Computed values

At the hybrid DFT (HSE06) level, Li2ZrO3 (space group Cmmm) shows a theoretical band-gap energy of 5.16 eV. As measured, Li2ZrO3 (C2/c) has a smallest direct gap of 5.5 eV (powder, UV-vis diffuse reflectance).
According to DFT (PBEsol), the (1 0 1) Mn₅V₄Nb surface (space group P4/mmm) (11.3 Å thick) has a DOS within ~0.2 eV of EF of 0.819 states/eV per atom.